Compound & Space group & System & Theory & Result & observed \\
\hline
TaCu & P4/nmm & - & r2SCAN+rVV10 & average energy of a set of vacancies 2.19 eV & - \\
hexagonal perovskite Ba3MgSb2O9 & - & - & r2SCAN & density ρ 6.36 g cm⁻³; E_hull (compound itself excluded from the hull) -65 meV/atom; cohesive energy per atom 5.10 eV per atom & - \\
Sn8Ge15ReO48 & P1 & - & HSE06 & calculated energy gap 0.59 eV & - \\
Ba3Lu4O9 & R3 & - & DD-r2SCANH with spin-orbit coupling & smallest vertical gap relative to the band gap Eg, both from DD-r2SCANH 0.00 eV & - \\
Mg8IrPd40Sb7 & I4/mmm & - & r2SCAN & shear modulus 44 GPa; Young's modulus 119 GPa & - \\
SrNi2Sb2(116) slab & I4/mmm & spin-restricted & r2SCAN+rVV10 & work function φ 3.83 eV & - \\
Mg31ZrC48 & Cm & - & HSE06 & calculated energy gap 0.76 eV & - \\
Hf5CN4 & R-3m & - & the RPA on the rivals' mixture (on r2SCAN's orbitals) & energy relative to the competing phase assemblage in the random-phase approximation 23 meV/atom & - \\
KAgSrNb6Cl18 & R3 & start: r²SCAN & GW (G₀W₀@r2SCAN) & calculated energy gap 1.99 eV & - \\
Bi2GeO5 & Cmc21 & neutral vacant Bi site (VBi), under bismuth-rich conditions & r2SCAN & defect formation energy 6.20 eV & - \\
NaTaSiO5 & C2/c & - & HSE06 & calculated min. direct gap 5.52 eV; calculated electronic band gap Eg with SOC included 5.44 eV & - \\
Zr4RuPd & I422 & - & r2SCAN & formation energy -0.40 eV per atom & - \\
MgAu2 & I4/mmm & - & r2SCAN & V/N 17.6 Å^3/atom & - \\
La3ZnN & Pm-3m & - & r2SCAN & V/N 26.2 Å^3/atom & - \\
MnRhAl2 & I4/mmm & - & r2SCAN+rVV10 & highest magnetic moment on any atom 3.33 Bohr magnetons; volume magnetization μ0M 0.00 T; absolute spin polarisation at the Fermi level 0.00 %; energy gain of the FM state over the most stable alternative spin configuration -128 meV per magnetic atom & - \\
Zr54Cu & P-3m1 & no spin & r2SCAN & density ρ 6.44 g cm⁻³; cohesive energy per atom 5.61 eV per atom; DOS(EF) 0.893 per eV per atom & - \\
ZnZr6N4 & Cmcm & - & r2SCAN & incompressibility 194 GPa & - \\
Y8Ni3SnF32 & C2/m & - & r2SCANh & electronic band gap (r2SCANh hybrid meta-GGA) 3.81 eV & - \\
full-Heusler Fe2NbGa & Fm-3m & - & r2SCAN & incompressibility 153 GPa & - \\
Zn2SnGeP4 & I-4 & - & HSE06 with spin-orbit coupling & ΔEg (smallest vertical gap minus band gap, HSE06 with SOC) 0.13 eV; Eg(HSE06) − Eg(HSE06+SOC) 0.03 eV & - \\
MoP4 & C2/c & - & r2SCAN & elongation of the equilibrium crystal habit 1.15; flatness of the equilibrium crystal shape 1.001; Wulff area fraction of the main facet family 42 %; Wulff-shape surface energy Σγ_hkl A_hkl/ΣA_hkl 1.11 J m⁻²; energy of formation of a 5 nm nanocrystal -0.242 eV per atom; Wulff shape sphericity Ψ 0.90 & - \\
orthorhombic CaSiN2 & - & - & HSE06 & V/N 12.1 Å^3/atom & volume 12.11 Å³/atom (150 K, diffraction) \\
Lu2ScNi9 & R3m & - & r2SCAN & incompressibility 161 GPa & - \\
Pd5Al2Si & Pbam & interstitial Mg & r2SCAN & ΔM_tot of the cell on adding one Mg atom 0.00 Bohr magnetons & - \\
Ag2GeS3 & Cmc21 & - & HSE06+D3 & magnetization M 0.00 Bohr magnetons per atom & - \\
Fe5Ir7 & Cmmm & - & r2SCAN & magnetization M 0.18 Bohr magnetons per atom & - \\
NiAl2S4 & P-3m1 & - & r2SCAN+rVV10 & magnetization M 0.00 Bohr magnetons per atom & - \\
Ag2SnSeS2 & Cmc21 & - & HSE06+D3 & V/N 24.6 Å^3/atom & - \\
BaHfN2 & P4/nmm & - & r2SCAN & calculated min. direct gap 1.69 eV & smallest direct gap 2.18 eV (298 K, diffuse reflectance) \\
PtBiSb(100) slab & P213 & - & r2SCAN & hydrogen adsorption energy calculated with the r²SCAN functional -0.05 eV; sulfur adsorption energy calculated with the r²SCAN functional 0.07 eV; r²SCAN adsorption energy difference ΔE_H* − ΔE_S* -0.12 eV & - \\
KHg & P-1 & - & r2SCAN & shear modulus 5 GPa; Young's modulus 12 GPa & - \\
Sc4Mg3Cu(211) slab & Im-3m & - & r2SCAN & surface energy per unit area 1.18 J m⁻² & - \\